With GW (G0W0 from PBE), we obtain for cubic SrF2 in Fm-3m (+0.8% biaxial strain in the (110) plane) a theoretical energy gap of 10.1 eV. Calculations on TiVGeSi3 in #5 (-3.6% [100] uniaxial strain) with SCAN yield a theoretical energy gap of 0.0 eV. Calculations on FeSi-type OsSi with r2SCAN meta-GGA yield a theoretical energy gap of 0.6 eV. Measurements on it find a band gap of 0.34 eV (direct). With HSE06 hybrid DFT, we obtain for In2SbAs in #156 a theoretical energy gap of 0.0 eV. Measurements on InAs0.50Sb0.50 (alloy, zinc blende, F-43m) find a band gap of 0.11 eV (film, 5 K, magneto-infrared transmission).